{"formula": "YGa", "sg": "Cmcm, no. 63", "xc": "r2SCAN+rVV10", "formation energy [eV per atom]": -0.77, "observed": "formation enthalpy -140 kJ/mol (powder, high-temperature direct synthesis calorimetry)"}